Simulation summary

[rev-vdW-DF2] SnSe2 (space group R-3m, #166): volume = 26 Å³/atom; vs experiment: SnSe2 (P-3m1): volume 25.64 Å³/atom (diffraction)
[PET-OMat-S+D3(BJ) (machine-learned potential)] Bi2Ge3O9 (space group P6_3/m, #176), (0001) biaxial strain, ε = +1.5%: volume = 15 Å³/atom; vs experiment: unstrained Bi2Ge3O9 (P63/m): volume 14.86 Å³/atom (diffraction)
[LDA] CaIn2CdCl6 (space group R3, #146): volume = 26 Å³/atom
[rev-vdW-DF2] ordered ReS1.25Se0.5Te0.25 (space group P3m1, #156): volume = 19 Å³/atom
[AM05] Lu2ScInN (space group P4/mmm): volume = 19 Å³/atom
[PBEsol] ordered In4.5Al1.5O (space group P-3m1, #164): volume = 22 Å³/atom
[PBEsol] CaMnIrGe2 (space group I-4m2, #119): volume = 17 Å³/atom
[PBEsol] LaTa2Ge2 (space group I4/mmm, #139), (100) biaxial strain, ε = +1.5%: volume = 20 Å³/atom
[PET-OMAD-S (machine-learned potential)] Ag2SnSe3 (space group Cmc21), -3% biaxial strain in the (001) plane: volume = 26 Å³/atom
[SOGGA] In3BSb4 (space group R-3m), at 6 GPa: volume = 22 Å³/atom
[HSE06] CuGaBr4 (space group I-4, #82): volume = 33 Å³/atom
[PBEsol] BiNi2F9 (space group P321, #150): volume = 13 Å³/atom